YInN2 (space group P3m1) / PBE / hole mass (harmonic mean over directions) 2.547 m_e
TaGe2, film, in (0001) orientation,, thickness of about 9 Å, with substitution of the outermost Ta by Nb / PBEsol / work function 4.25 eV
monoclinic Hf5C2N3 (space group C2/m, #12), neutral Hf vacancy defect (next to 6 C), 30-atom cell, chemical potentials of the pure elements / MACE-MPA-0 (machine-learned potential) / formation energy 6.69 eV
tetragonal Ba3SiO5 (space group I4/mcm, #140) / MACE-MPA-0 (machine-learned potential) / volume 17.5 Å³ per atom; vs lab value: volume 16.62 Å³/atom (diffraction)
monoclinic Ga3AlN2P2(010) (space group Cm, #8), 8.8 Å thick film / r²SCAN+D3(BJ) (remark: doubtful: it includes the strain energy of another functional's geometry) / surface energy 1.08 J/m²
hexagonal TiCrN2 (space group P-6, #174) / AM05 (remark: doubtful: it includes the strain energy of another functional's geometry) / formation energy -1.10 eV per atom
orthorhombic Y3NbO7 (space group Cmcm, #63) / MACE-MPA-0 (machine-learned potential) / volume 13.6 Å³ per atom
monoclinic InSe / MACE-MPA-0+D3(BJ) (machine-learned potential) / volume 26.4 Å³ per atom
Sr, (10-10) film, about 11 Å thick / PBEsol / work function 2.57 eV
monoclinic Ti4MoN5 (space group C2/m, #12), neutral Ti vacancy defect (site 2 of 2), 30-atom cell, chemical potentials of the pure elements / PBEsol / formation energy 3.07 eV
monoclinic GaAl3PAs3(010) (space group Cm, #8), 8.0 Å thick film / HSE06@PBE / calculated smallest direct gap 2.209 eV
tetragonal NiZnAl4 (space group I422, #97) / r2SCAN / lattice constant a 6.037 Å / lattice constant c 4.769 Å / density 4.434 g/cm³ / mean distance to the nearest neighbour 2.507 Å / shortest distance between two atoms 2.385 Å